Calculated properties

DFT (PBEsol) gives V4Mo (R-3m, #166) (under 12 GPa pressure) (remark: without LO-TO splitting) a maximum zone-center phonon frequency (no LO-TO splitting) of 291 cm^-1.

DFT-LDA predicts that Ca2SnGeSe4 (P2/m, #10) (remark: without LO-TO splitting) has a maximum zone-center phonon frequency (no LO-TO splitting) of 233 cm^-1.

r2SCAN meta-GGA predicts that Cu2Ga2SeTe3 (C2, #5) (remark: without LO-TO splitting) has a maximum zone-center phonon frequency (no LO-TO splitting) of 222 cm^-1.

rVV10 predicts that SnBi2Te4 (R-3m) (remark: without LO-TO splitting) has a maximum zone-center phonon frequency (no LO-TO splitting) of 131 cm^-1. Measurements on SnBi2Te4 (R-3m) find a highest zone-centre phonon of 131 cm⁻¹ (single crystal, Raman at 514 nm).

r2SCAN meta-GGA predicts that Fr2CsBiH2F4 (I4/mmm, #139) (remark: without LO-TO splitting) has a maximum zone-center phonon frequency (no LO-TO splitting) of 1269 cm^-1.

DFT (PBEsol) gives Sr2TiGaN (P4/mmm, #123) (remark: without LO-TO splitting) a maximum zone-center phonon frequency (no LO-TO splitting) of 381 cm^-1.

HSE06 hybrid DFT predicts that L12 Fe3Pt (remark: doubtful: the run may have ended in a false, metastable or unconverged electronic or spin state; without LO-TO splitting) has a maximum zone-center phonon frequency (no LO-TO splitting) of 242 cm^-1.

PET-OMAD-S+D3(BJ) (machine-learned potential) gives GaAlSb2S6 (R3m, #160) (remark: without LO-TO splitting) a maximum zone-center phonon frequency (no LO-TO splitting) of 399 cm^-1.

HISS+SOC gives AgCu (P4/mmm, #123) (remark: without LO-TO splitting) a maximum zone-center phonon frequency (no LO-TO splitting) of 186 cm^-1.

PET-OMAD-S (machine-learned potential) predicts that Sr2IrGe (Amm2, #38) (remark: without LO-TO splitting) has a maximum zone-center phonon frequency (no LO-TO splitting) of 242 cm^-1.

DFT (PBEsol) gives Mg5GaSn (P4/mmm) (remark: without LO-TO splitting) a maximum zone-center phonon frequency (no LO-TO splitting) of 268 cm^-1.

HSE06 hybrid DFT predicts that Y2Cu2Te (P-6m2) (remark: without LO-TO splitting) has a maximum zone-center phonon frequency (no LO-TO splitting) of 229 cm^-1.